trigonal Ga2AlN2As (No. 156), at p = 6 GPa by PBEsol => density of states N(E) averaged over approximately EF ± 0.4 eV 0.148 states/eV per atom
B2 TlY by LDA => density of states N(E) averaged over approximately EF ± 0.2 eV 0.675 states/eV per atom, Fermi velocity averaged over the Fermi surface 3.523 10⁵ m/s
Rb2BeO2 (I4/mmm), on the lattice of K2BeO2 by HSE06 => calculated Eg^dir 4.454 eV
Pt3Al (Pm-3m), +1.6% biaxial strain in the (110) plane by LDA (remark: without LO-TO splitting) => highest phonon wavenumber at q = 0 (without LO–TO splitting) 237 cm⁻¹
Heusler MnPd2In, at p = 10 GPa by PET-OMat-S (machine-learned potential) => minimum optical phonon frequency ω_min at the Γ point (imaginary modes negative) 129.8 cm⁻¹
monoclinic gallium arsenide GaAs (No. 12) by PET-OMAD-S (machine-learned potential) => maximum zone-centre vibrational frequency of the computational cell 262.4 cm⁻¹
BeTe (R-3m) by r²SCAN+D3(BJ) (remark: doubtful: two programs disagree under rev-vdW-DF2) => c 20.82 Å
monoclinic NiSnSeS2 (No. 12) by rVV10 => calculated Eg^dir 0.667 eV
Tl2HSBr (P21/m), +1% uniaxial strain along [100] by r2SCAN (remark: without LO-TO splitting) => highest phonon wavenumber at q = 0 (without LO–TO splitting) 2622 cm⁻¹
orthorhombic Na-Ag-Al compound Na2Ag2Al (No. 71) by PET-OMAD-S (machine-learned potential) => minimum optical phonon frequency ω_min at the Γ point (imaginary modes negative) 63.42 cm⁻¹
scheelite-type LuVO4, at p = 20 GPa by SevenNet-l3i5 (machine-learned potential) => volume per atom 10.4 Å³ per atom [experiment: LuVO4 (I41/amd) at ambient pressure: volume 12.80 Å³/atom (298 K, diffraction)]
hexagonal Ti-Cu-Al compound Ti4CuAl5 (No. 187) by r²SCAN+SOC => volume per atom 15.9 Å³ per atom